Calculated properties

When AgCuSnTe3 [P21/m, No. 11] (-0.8% [100] uniaxial strain) is calculated with r2SCAN meta-GGA, the d_max from Sn to its first coordination shell is 3.087 angstrom and the mean strain normal to the load axis is 0.202 %.

We ran DFT (PBEsol) on Sc3IrCu2Al3 [P-62m, No. 189] and found that its cell volume per atom is 16.7 Å3/atom.

We ran BLYP on LaCrCl2F4 [I4/mmm] (no spin) and found that its energy difference ΔE relative to the ferromagnetically initialised solution is 2012 meV per Cr atom.

When C3H3BrN2O3 [P21/m, No. 11] (at 4 GPa) is calculated with CAM-B3LYP, the theoretical min. direct gap is 6.895 eV.

When MnFe [Pmma, No. 51] is calculated with HSE06 hybrid DFT, the theoretical band gap is 0.00 eV.

We ran OFR2 on Pt3Al5 [Cmmm] and found that its DOS near EF (about ±0.2 eV) is 0.256 states/eV per atom.

We ran SevenNet-l3i5 (machine-learned potential) on Na2BeGeP2 [P3m1, No. 156] and found that its elastic stiffness coefficient c44 is 7.10 GPa and its isotropic Poisson ratio (VRH) is 0.305.

When NaSrHgBi [F-43m, No. 216] is calculated with HSE06 hybrid DFT, the effective mass of electrons is 0.17 m_e.

When Pb4SrTe5 [R-3m, No. 166] (-0.8% (0001) biaxial strain) is calculated with r2SCAN meta-GGA, the effective mass of electrons is 0.20 m_e.

We ran evGW@r2SCAN on Ca2B2SiO7 [P-421m, No. 113] and found that its theoretical min. direct gap is 9.506 eV.

When C28H20N2O4 [C2/c] is calculated with mTASK, the theoretical band gap is 1.46 eV.

We ran WC on Fe2Pt6CuAg [Cm] and found that its total magnetic moment per atom is 0.78 Bohr magnetons per atom.

We ran PET-MAD-S 1.6 (machine-learned potential) on SrAgAs [P63/mmc, No. 194] and found that its cell volume per atom is 24.8 Å3/atom. When it is measured, the volume is 24.55 Å³/atom (diffraction).

We ran HSE06 hybrid DFT on BaMn2F6 [P-31m, No. 162] (parallel (FM) spin order) and found that its maximum spin magnetic moment on a single atom is 4.641 Bohr magnetons.

We ran HSE06 hybrid DFT on thulium oxyselenide (Tm2O2Se) [P-3m1, No. 164] (remark: doubtful) and found that its theoretical band gap is 2.16 eV.

When InBiSSe2 [P3m1, No. 156] is calculated with rev-vdW-DF2, the formation enthalpy is -0.48 eV per atom.